When RaSn2O5 (P2_1/c, monoclinic) is calculated with HSE06 hybrid DFT, the volume is 15 Å3/atom. We ran r2SCAN meta-GGA on Ag2O (silver oxide) (Fd-3m, cubic) and found that its volume is 35 Å3/atom. In experiments on Ag2O (Pn-3m), the volume is 17.50 Å³/atom (diffraction). We ran r2SCAN meta-GGA on Au2Ti4N3 (P-3m1, trigonal) and found that its elastic shear modulus is 85 GPa and its elastic modulus (E) is 224 GPa. When Ba2SiS4 (barium thiosilicate) (Pnma, orthorhombic) is calculated with r2SCAN meta-GGA, the bulk modulus K is 38 GPa. When ZnIn2Se4 (zinc indium selenide) (Fd-3m, cubic) is calculated with r2SCAN meta-GGA, the net magnetization is 0.0 μB per atom. We ran HSE06 hybrid DFT on YGeTe3 (P2_1/c, monoclinic) and found that its theoretical bandgap energy is 1.6 eV. When BaSr3B8S16 (P222, orthorhombic) is calculated with r2SCAN meta-GGA, the crystal density is 2.95 g cm⁻³, the formation energy ΔEcp relative to the most competing phases is 10 meV atom⁻¹ and the cohesive energy (E_coh) is 4.83 eV/atom. We ran r2SCAN meta-GGA on Ta2SiB2 (Pmmn, orthorhombic) and found that its crystal density is 11.95 g cm⁻³, its formation energy ΔEcp relative to the most competing phases is 30 meV atom⁻¹, its cohesive energy (E_coh) is 7.24 eV/atom and its density of states at the Fermi level is 0.18 per eV per atom.